Computed values

HSE12s+SOC gives Zr3RhCu2Al3 (space group P-62m) a volume of 17 A^3/atom.

rVV10 predicts that GeSbScTe4 (space group R3m, #160) (ε_biax = +3% in the (0001) plane) has a volume of 32 A^3/atom.

DFT-PBEsol gives Pd2SSeTe2 (space group Pm, #6) a volume of 21 A^3/atom.

DFT (LDA) gives AlReSi (space group I4mm, #107) a volume of 13 A^3/atom.

DFT-PBEsol predicts that ordered Sn0.5Ge0.25Si0.25 (space group P-6m2, #187) has a volume of 28 A^3/atom.

DFT-PBEsol gives InLuMg2Y2 (space group P-3m1, #164) a volume of 25 A^3/atom.

MACE-MPA-0+D3(BJ) (machine-learned potential) gives MgTe (space group R-3m) (-0.5% biaxial strain in the (0001) plane) a volume of 32 A^3/atom. As measured, unstrained MgTe (P63mc) has a volume of 32.42 Å³/atom (diffraction).

DFT-PBEsol gives In2GaAlSb4 (space group I-42m) a volume of 32 A^3/atom.

DFT (r2SCAN) gives Ga3P2Sb (space group Imm2, #44) a volume of 23 A^3/atom.

SevenNet-l3i5 (machine-learned potential) predicts that AsCZr2 (space group P63/mmc, #194) has a volume of 17 A^3/atom.

DFT-PBEsol gives BaSe6Ta2 (space group P-31m, #162) a volume of 29 A^3/atom.

hybrid DFT (HSE06) predicts that In2Ga2Sb3As (space group P3m1) (+1.5% biaxial strain in the (0001) plane) has a volume of 31 A^3/atom.

PET-MAD-S 1.6 (machine-learned potential) predicts that lanthanum zirconate (space group C2/m, #12) has a volume of 18 A^3/atom. Measurements on La2Zr2O7 (Fd-3m) find a volume of 14.35 Å³/atom (diffraction).

DFT-PBEsol predicts that LaP4Sn3 (space group Pm-3m, #221) has a volume of 23 A^3/atom.

r2SCAN+SOC predicts that CdHg3S3Te (space group Pmn21) has a volume of 28 A^3/atom.

DFT-PBEsol predicts that BiCsF6Rb2 (space group R3, #146) has a volume of 23 A^3/atom.

DFT (r2SCAN) gives CuV2Zn (space group P4mm, #99) a volume of 13 A^3/atom.

WC predicts that Hf2GaSb3 (space group P-4m2) (at 3 GPa) has a volume of 21 A^3/atom.

GAM predicts that Cd2HgTe4Zn (space group P-4m2, #115) has a volume of 37 A^3/atom.

PBEsol+U predicts that indium vanadate-III has a volume of 14 A^3/atom. Measurements on it find a volume of 13.53 Å³/atom (diffraction).

DFT (r2SCAN) predicts that AsBeCdSb3Sn2 (space group Cm, #8) has a volume of 30 A^3/atom.

DFT-PBEsol predicts that CaZrCo2 (space group P4/mmm) has a volume of 17 A^3/atom.

PET-OMAD-S+D3(BJ) (machine-learned potential) gives BeTe2Zn (space group Pmc21, #26) a volume of 24 A^3/atom.

rVV10 gives carbon subsulfide (space group Cmce, #64) (at 0.5 gigapascals) a volume of 19 A^3/atom.